First-principles data

With r2SCAN, we obtain for Sc3C (space group No. 166) a net magnetization of 0.0 μB per atom. Calculations on LaMnSi2 (space group No. 62) with r2SCAN yield a net magnetization of 0.0 μB per atom. When LaMnSi2 (Cmcm) is measured, the net moment is 0.45 μB/atom (extrapolated to infinite field, at 4.2 K, by magnetic measurements, on a polycrystal).